| formula | symmetry | system | functional | remark | result | experimental value |
|---|---|---|---|---|---|---|
| Ga2Al2N3P | P3m1 | neutral N_P defect, 32-atom supercell | PBE | - | average DOS within approximately ±0.4 eV of the Fermi level 0.048 states/eV per atom | - |
| (11-20) Al2O3 surface | R-3 | t_film = 9.6 Å | r2SCAN+D4 | - | E_vac − E_VBM 7.64 eV | - |
| ThSe3 | P21/m | - | LDA | doubtful | orientationally averaged effective hole mass (harmonic average) 1.298 m_0 | - |
| (11-20) SrMg2Bi2 surface | P-3m1 | t_film = 7.2 Å | PBEsol | - | calculated electronic band gap 0.45 eV | - |
| (010) ordered Na0.5Li0.5H2N surface | Fdd2 | t_film = 8.4 Å | PBEsol+D3(BJ) | - | E_vac − E_VBM 4.03 eV | - |
| Hf2TiCN2 | P3m1 | Ge substituting for C, 1 in 4 | r2SCAN | - | cell length a 3.239 Å; length of lattice vector c 7.776 Å; average of the 6 shortest interatomic distances from the doping site 2.431 Å; volume change per atom 5.204 % | - |
| (110) L21 ScCu2In surface | - | t_film = 8.9 Å | PBE | - | work function Φ 3.96 eV | - |
| TlPbI3 | Cmcm | - | GLLB-SC | - | calculated electronic band gap 3.66 eV | band gap 2.23 eV (powder, 295 K, diffuse reflectance) |
| (010) Ta2GeTe surface | Imm2 | t_film = 7.2 Å | PBEsol | - | work function Φ 4.38 eV | - |
| ilmenite-type LiAsO3 | R-3 | neutral V_Li defect, 40-atom supercell | LDA | - | total magnetic moment per cell 0.999 Bohr magnetons; largest local magnetic moment (spin contribution) 0.072 Bohr magnetons | - |
| (110) zinc-blende AlP surface | - | t_film = 5.8 Å | HSE06@PBE | - | calculated min. direct gap 1.294 eV | bulk AlP (zincblende, F-43m): smallest direct gap 3.63 eV (at zone centre, extrapolated to 0 K) |
| MgNSe3 | - | neutral V_Mg defect in a sheet, 30-atom supercell | PBEsol | - | separation of the outermost nuclei along the surface normal 3.451 Å; average nearest-neighbor outward relaxation at the defect site -0.013 Å; max. displacement of host atoms 0.217 Å | - |